Computed values

At the DFT (PBEsol) level, tetragonal Rh2ZnIn [P4/mmm, tetragonal] (-2% equibiaxial strain in (110)) shows a volume of 14.3 Å³/atom.

According to MACE-MPA-0 (machine-learned potential), orthorhombic MnFeCo6B4 [Amm2, orthorhombic] has a volume of 8.7 Å³/atom.

At the PET-OMat-S (machine-learned potential) level, D022 TaAl3 shows a volume of 16.0 Å³/atom. Experiment gives it a volume of 15.75 Å³/atom (293 K, diffraction).

According to DFT (PBEsol), LuSc3Zn2In2 [I4mm] has a volume of 20.3 Å³/atom.

According to DFT-LDA, monoclinic HgAsOSe [C2, monoclinic] has a volume of 19.4 Å³/atom.

According to DFT (PBEsol), tetragonal Ba2Sr2P2O [I4/mmm, tetragonal] has a volume of 27.6 Å³/atom.

At the AM05 level, B20 NiSi [P213] shows a volume of 11.1 Å³/atom. Experimentally, NiSi (Pnma) has a volume of 12.09 Å³/atom (diffraction).

According to r2SCAN+D3(BJ), monoclinic Al4TeSe2S [Pm, monoclinic] has a volume of 26.0 Å³/atom.

According to r2SCAN meta-GGA, rhombohedral Ca2Pt3Zn [R-3m, rhombohedral] has a volume of 18.4 Å³/atom.

At the SG4 level, tetragonal GeO2 (-1% [001] uniaxial strain) shows a volume of 9.4 Å³/atom. In the lab, unstrained GeO2 (P42/mnm) shows a volume of 9.22 Å³/atom (diffraction).

According to SevenNet-l3i5 (machine-learned potential), monoclinic Ca3Cd2Se4Te [Cm, monoclinic] has a volume of 26.8 Å³/atom.

According to AM05, tetragonal Lu3O4Br [P4/mmm, tetragonal] has a volume of 16.2 Å³/atom.

At the WC level, fergusonite LaNbO4 [C2/c, monoclinic] (-0.8% [001] uniaxial strain) shows a volume of 13.6 Å³/atom. As measured, unstrained LaNbO4 (C2/c) has a volume of 13.95 Å³/atom (diffraction).

At the DFT (PBEsol) level, hexagonal ZrPdSn [P6_3mc, hexagonal] shows a volume of 19.6 Å³/atom. As measured, ZrPdSn (F-43m) has a volume of 21.05 Å³/atom (diffraction).

According to PET-OMat-S (machine-learned potential), monoclinic HfMoGe4 [C2/m, monoclinic] has a volume of 16.7 Å³/atom.

According to DFT (PBEsol), tetragonal MnAl2 [P4/mmm, tetragonal] has a volume of 15.6 Å³/atom.